Computed values

Formula  Space group  System  lab value  Method  Incompressibility [GPa]
rhombohedral AlGa2ScSe6  #146  -  -  PBEsol  73
trigonal AlHf2C3  #164  -  -  SevenNet-l3i5 (machine-learned potential)  192
body-centered tetragonal In  -  -  bulk modulus 41.8 GPa (synchrotron powder X-ray diffraction to 56 GPa)  PBE+D3(BJ)  42
rhombohedral ordered Zr0.2Ti0.8N  #166  -  -  PET-OMAD-S (machine-learned potential)  261
orthorhombic GaTh  #63  -  -  r2SCAN  81
tetragonal MoVC2  #123  at the lattice parameters of VNbC2  -  PET-MAD-S 1.6 (machine-learned potential)  229
tetragonal CoLa2O4  #139  -  -  SevenNet-l3i5 (machine-learned potential)  122
monoclinic SnIn2Ag9  #10  -  -  MACE-MPA-0 (machine-learned potential)  69
rhombohedral MoWTaP3  #146  -  -  SevenNet-0 (machine-learned potential)  216
Ti5C2N3  R-3m  -  -  MACE-MPA-0 (machine-learned potential)  270
hexagonal TaVC2  #187  -  -  SevenNet-l3i5 (machine-learned potential)  241
orthorhombic AgCo3  #47  -  -  EAM (force field)  151
monoclinic In5LiTe8  #5  -  -  PET-OMat-S+D3(BJ) (machine-learned potential)  25
hexagonal Co3Ti3SiGe2  #189  -  -  PET-OMat-S (machine-learned potential)  168
trigonal MoTiN2  #164  -  -  MACE-MPA-0 (machine-learned potential)  360
tetragonal Zn6CdCaS8  #111  -  -  PBE  62
germanane (GeH)  #164  -  -  LDA  28
galena (PbS)  -  -  bulk modulus 62 GPa (cubic, 293 K, polycrystal average from single-crystal data)  PBE  53
tetragonal Ni2TeO6  #136  -  -  MACE-MPA-0 (machine-learned potential)  127
trigonal Ga4TeSeS2  #156  -  -  SevenNet-0+D3(BJ) (machine-learned potential)  21
monoclinic ordered W0.375Mo0.625N  #12  -  -  PET-OMAD-S (machine-learned potential)  356
Sr2CdMoS6  I4/m  -  -  PET-OMat-S (machine-learned potential)  58
AuBr  Fm-3m  -  -  LDA  79
Ge7Si5  Cm  -  -  PET-OMat-S (machine-learned potential)  70